## ordered AgAl0.75Ga0.25Te2 [P1, no. 1]
r²SCAN results
cell volume per atom: 30.1 Å³ per atom

## KSe [P-62m], Rb substituting for K (site 1 of 2), 1 in 18
r²SCAN results
unit-cell edge length a: 8.949 Å
c-axis lattice parameter: 6.057 Å
avg. dopant–NN distance (6 neighbors): 3.388 Å
volume change per atom: 0.747 %

## HfNAt [Pmmn, no. 59], 2D sheet, 1 layer
PET-MAD-S 1.6+D3(BJ) (machine-learned potential) results
formation enthalpy: -1.58 eV atom⁻¹

## InGa3Te2Se2 [P3m1], neutral In-on-Se antisite (site 3 of 4), 48-atom cell
DFT-LDA results
remark: doubtful: the moment doesn't fit the electron count, so bands are partly filled on this k-mesh
net spin magnetization integrated over the cell: 0.722 μ_B
largest local spin magnetic moment μ_spin: 0.194 μ_B

## MoRhPt(110) slab [I4mm, no. 107], 9.7 Å film
r2SCAN+SOC results
work function: 4.83 eV

## W3Mo4 [I4/mmm], neutral W vacancy (next to 8 Mo), 35-atom cell
r²SCAN results
average outward displacement of the defect's nearest neighbors: -0.016 Å
maximum displacement of a host atom from its unrelaxed position: 0.025 Å

## Si7Ge4Sn3 [Cm, no. 8], neutral tin on the silicon site (SnSi) (site 5 of 7), 42-atom cell, from the pure elements
r²SCAN results
formation energy E_f: 0.34 eV

## 1T-HfSe2, nickel substituting for hafnium (NiHf), 1 in 18
GW (G0W0@r2SCAN) results
theoretical maximum gap around the Fermi energy: 1.011 eV
theoretical energy gap between occupied and unoccupied states: 1.011 eV
observed: undoped HfSe2 (1T octahedral layered, P-3m1): band gap = 1.13 eV

## SrSn2As2 [R-3m, no. 166]
DFT-LDA results
remark: doubtful: it includes the strain energy of another functional's geometry
formation enthalpy: -0.58 eV atom⁻¹

## ordered ScSbSe0.5S0.5 [P4mm, no. 99]
DFT-LDA results
theoretical energy gap: 0.00 eV

## Cs3Au2I [C2/c]
HSE results
remark: doubtful
m_e*: 0.81 m_0

## Zr2CoGa3(10-10) slab [P63/mmc, no. 194], 13.5 Å film
HSE results
remark: doubtful: it includes the strain energy of another functional's geometry
surface formation energy: 1.62 J m⁻²